Ga3PAsSb (space group P3m1), P3m1 order with 8% unlike pairs by PET-MAD-S 1.6 (machine-learned potential) => volume 24 A^3/atom
monoclinic Sn₄GeSi₃ (space group Cm), (001) plane strained biaxially by -0.8% by SevenNet-0 (machine-learned potential) => volume 28 A^3/atom
wurtzite HgTe by SOGGA => volume 34 A^3/atom; vs lab value: HgTe (F-43m): volume = 33.50 Å³/atom (diffraction)
orthorhombic SiS (space group Imma) by r²SCAN+D3(BJ) => volume 24 A^3/atom
Na2Nb2SeS5 (space group Cm) by SevenNet-0 (machine-learned potential) => volume 20 A^3/atom
orthorhombic Mg₃CdF₈ (space group Cmmm) by PET-OMat-S (machine-learned potential) => volume 13 A^3/atom
triclinic Zn₄HgSeTe₄ (space group P1) by PBEsol => volume 28 A^3/atom
trigonal WMoSSe₂Te (space group P3m1), (0001) plane strained biaxially by +1% by BEEF-vdW => volume 23 A^3/atom
hexagonal CaAuSb (space group P6₃mc), (101̄0) plane strained biaxially by +2.4% by PBEsol => volume 24 A^3/atom; vs lab value: unstrained CaAuSb (P63/mmc): volume = 23.85 Å³/atom (diffraction)
monoclinic NaTlBr₂Cl₂ (space group Cm) by HSE06+D3 => volume 29 A^3/atom
Li6UO6 (space group R-3m), +2% biaxial strain in the (0001) plane by r²SCAN+D4 => volume 12 A^3/atom; vs lab value: unstrained Li6UO6 (R-3m): volume = 11.35 Å³/atom (diffraction)
Sr2Au3AlPb4 (space group P-4m2) by vdW-DF3-opt1 => volume 27 A^3/atom
monoclinic CuSnO₂ (space group C2/m) by optB88-vdW (remark: doubtful: the run may have ended in a false, metastable or unconverged electronic or spin state) => volume 18 A^3/atom
tetragonal CaPdCuGa₂ (space group I4̄m2), under 2.5 GPa pressure by PET-OMAD-S (machine-learned potential) => volume 17 A^3/atom
cubic LaSn₂TaO₆ (space group Fm3̄m) by PBEsol => volume 16 A^3/atom
trigonal TiSnTaS₆ (space group P3m1), uniaxially strained by -1% along [112̄0] by rVV10 => volume 21 A^3/atom
Mn3Ag5 (space group P2/m) by MACE-MPA-0 (machine-learned potential) => volume 17 A^3/atom
Sr2Ca3Ir2 (space group C2/m) by HSE06 => volume 30 A^3/atom
trigonal NaLiTa₂S₄ (space group P3̄m1) by PBEsol => volume 16 A^3/atom
Mg2PbGeO4 (space group Cm) by PBEsol => volume 13 A^3/atom
Sc2Au2Zn3 (space group C2/m), +1.2% biaxial strain in the (100) plane by PET-OMAD-S (machine-learned potential) => volume 17 A^3/atom
monoclinic BaAs₂O₆ (space group C2/c), uniaxially strained by -1.5% along [001] by SevenNet-0+D3(BJ) (machine-learned potential) => volume 14 A^3/atom
tetragonal ZnMoO₄ (space group I4₁/a) by PBEsol => volume 11 A^3/atom; vs lab value: ZnMoO4 (P-1): volume = 14.27 Å³/atom (diffraction)
tetragonal Nb₇Mo (space group P4/mmm), (110) plane strained biaxially by +1.5% by PET-MAD-S 1.6 (machine-learned potential) => volume 18 A^3/atom